1. Rb2ZnH4 (No. 62): r²SCAN H2 release energy 1.09 eV per molecule, first-stage gravimetric H2 release capacity 1.68 %
2. stillwellite-type SrBPO5: HSE volume 12 Å³ per atom; vs experiment: volume = 11.54 Å³/atom (diffraction)
3. CsNbN2 (No. 227): AFQMC on cohesion (against r²SCAN) change in cohesive energy on going from DFT to auxiliary-field QMC 0.14 eV atom⁻¹
4. Mn2Pd5Zn (No. 55), (0 1 0) surface plane: r²SCAN workfunction 4.4 eV
5. ZnGaPS (Pmm2): AFQMC on cohesion (against r²SCAN) change in cohesive energy on going from DFT to auxiliary-field QMC 0.05 eV atom⁻¹
6. CaInI3 (No. 63): r²SCAN+rVV10 E_f -1.3 eV atom⁻¹
7. As2S5 (P-1): r²SCAN ρ_calc 2.39 g/cm^3, energy relative to competing phases 89 meV/atom, atomisation energy per atom 2.96 eV atom⁻¹
8. Ti2SnO6 (No. 136): HSE calculated bandgap 3.3 eV
9. Sc5As4Te (No. 71): r²SCAN bulk modulus B 86 GPa
10. AuInTe2 (No. 122): r²SCAN+rVV10 ρ_calc 7.18 g/cm^3, energy relative to competing phases 41 meV/atom, atomisation energy per atom 3.11 eV atom⁻¹, electronic density of states at the Fermi level N(EF) 0.00 per eV per atom
11. cryolite-type Na3InF6: G0W0 with spin-orbit coupling calculated bandgap 10.2 eV
12. SrMg2Ga2N4 (No. 12): r²SCAN E_f -0.8 eV atom⁻¹